DFT results

crystal, symmetry, system, expt., method, remark, result
HgMgSe2, P3m1, "Au substituting for Mg, 1 in 9", -, mBJ, -, maximum site-projected spin moment 0.259 μB
PtSnSe₄, "P3̄m1, no. 164", "N at the Se position (N_Se) (next to 3 Pt), 1 in 16", -, PBE, doubtful: it includes the strain energy of another functional's geometry, substitution energy 3.79 eV
ReThB₄, "Cmmm, no. 65", "Mn at the Re position (Mn_Re), 1 in 4", -, PBEsol, -, "near-Fermi-level density of states (DOS, window half-width ≈ 0.4 eV) 0.335 states/eV per atom"
AlGa₃In₂P₆, "P3m1, no. 156", "neutral Ga vacancy defect (Vac_Ga) (site 3 of 3), 36-atom cell", -, PBEsol, doubtful, total spin moment per cell 0.125 μB; maximum site-projected spin moment 0.035 μB
ordered PdGe₀.₅Si₀.₅ (100), "P2₁, no. 4", 9.9 Å film, -, PBEsol, -, average nearest-neighbor distance 2.471 Å; distance between the top and bottom atomic planes of the slab 8.504 Å; smallest interatomic separation 2.395 Å
ZrTe2, P-3m1, "neutral Te interstitial, 27-atom cell, Te-rich", -, PBE, doubtful: it includes the strain energy of another functional's geometry, ΔE_f 3.46 eV
Hf₂LaKO₆ (100), "I4̄2m, no. 121", 8.5 Å film, -, PBEsol, -, ionization potential 5.90 eV
Sn₃Cu₂Au, "C2/m, no. 12", -, -, PBEsol, -, cell length a 21.76 Å; cell parameter along the b axis 4.194 Å; lattice constant c 5.177 Å; theoretical density 9.563 g/cm³; average nearest-neighbor distance 2.634 Å; angle β between the conventional lattice vectors a and c 90.16 °
germanium monosulfide (GeS), "R3m, no. 160", "two-dimensional (2D) nanosheet, 3 layers", -, rev-vdW-DF2, -, cleavage energy 0.82 J m⁻²
zinc-blende ZnS, F-43m, "(110) surface, 11.4 Å film", "electron affinity = 3.8 eV ((110) face, photoemission ionisation energy minus band gap)", HSE06, -, CBM depth below vacuum 3.11 eV
RhAsI, P3m1, "sheet, 2 layers", -, PBE+D3(BJ), -, computed bandgap 0.00 eV
CsAgF3, I4/mcm, -, -, r²SCAN, -, "near-Fermi-level density of states (DOS, window half-width ≈ 0.2 eV) 0.226 states/eV per atom"
ordered Sn₀.₅Si₀.₅O₂ (010), "Cmmm, no. 65", 9.7 Å film, -, HSE06@PBE, -, ionization potential 8.29 eV
InSc₅N₆, "P2/m, no. 10", -, -, HSE06, -, computed bandgap 1.58 eV
Ga₂In₃P₃As₂, "R3m, no. 160", -, -, PBEsol, -, modulus of rigidity (Hill average) 34.26 GPa; Hill-averaged Young's modulus 87.68 GPa; elastic stiffness coefficient c11 116.6 GPa; elastic stiffness coefficient c12 42.96 GPa; elastic stiffness coefficient c13 36.50 GPa; elastic stiffness coefficient c33 132.1 GPa
WSeTe, "P6₃mc, no. 186", "two-dimensional (2D) nanosheet, 2 layers", -, PBE, doubtful, electron effective mass 0.54 m0
Zr₂CN, "P4/mmm, no. 123", -, -, LDA, doubtful: it includes the strain energy of another functional's geometry, E_f -1.60 eV per atom
GaAl5N6, P31m, "Si substituting for N (site 2 of 3), 1 in 18", -, PBEsol, -, substitution energy 7.72 eV
Al4TeSeS2, -, "neutral Se vacancy in a sheet, 32-atom cell", -, LAK, doubtful, ionization potential 5.52 eV
CdZnS2, P-4m2, "neutral S vacancy, 32-atom cell", -, PBEsol, -, computed largest energy gap near the Fermi level 1.710 eV; computed energy gap between occupied and unoccupied states 1.710 eV
Sc2AlN3, Cmcm, "(001) surface, 8.7 Å film", -, LAK, -, CBM depth below vacuum 2.46 eV
Cd₂SrAs₂, "P3̄m1, no. 164", -, -, PBE, -, mean atomic volume 26.5 Å^3/atom
Li₄Au₂SiSn, "R3m, no. 160", "neutral Sn vacancy defect (Vac_Sn), 32-atom cell, from the pure elements", -, PBEsol, -, ΔE_f 1.34 eV
nickel monoaluminide (NiAl), -, "film, in (112̄0) orientation,, about 8 Å thick ({110} on the underlying cubic axes), with Ga for the outermost Al", -, r²SCAN, -, "near-Fermi-level density of states (DOS, window half-width ≈ 0.2 eV) 0.574 states/eV per atom"
β-sodium disulfide (112̄0), "P6₃/mmc, no. 194", 11.1 Å film, -, HSE06, -, CBM depth below vacuum 2.36 eV
Zn₂Ag, "P6₃/mmc, no. 194", "Ga at the Zn position (Ga_Zn) (6-fold site), 4.17% Ga", -, r²SCAN, "doubtful: the k-mesh, or the interpolation on it, may be too coarse", "near-Fermi-level density of states (DOS, window half-width ≈ 0.4 eV) 0.188 states/eV per atom"
NbSSe, "P6₃mc, no. 186", "two-dimensional (2D) nanosheet, 1 layer", -, PBE, doubtful: it includes the strain energy of another functional's geometry, E_f -0.97 eV per atom
MnPS3, C2/m, -, -, SevenNet-0 (machine-learned potential), not the ground state; doubtful: it includes the strain energy of another functional's geometry, E_f -0.39 eV per atom
Co₄Ru₃ (100), "C2/m, no. 12", 4.1 Å film, -, PBE, -, "near-Fermi-level density of states (DOS, window half-width ≈ 0.2 eV) 2.206 states/eV per atom"
aragonite-type strontium carbonate (010), -, 10.3 Å film, -, r²SCAN, -, ionization potential 6.32 eV
SnCu₂Au (100), "Ama2, no. 40", 4.3 Å film, -, PBEsol, -, average nearest-neighbor distance 2.613 Å; distance between the top and bottom atomic planes of the slab 2.397 Å; smallest interatomic separation 2.504 Å
Ga₅AlSe₃S₃, -, "neutral antisite Se on the Ga sublattice (Se_Ga) (next to 1 Al, 2 S and 1 Se) in a sheet, 36-atom cell", -, LDA, doubtful, CBM depth below vacuum 5.58 eV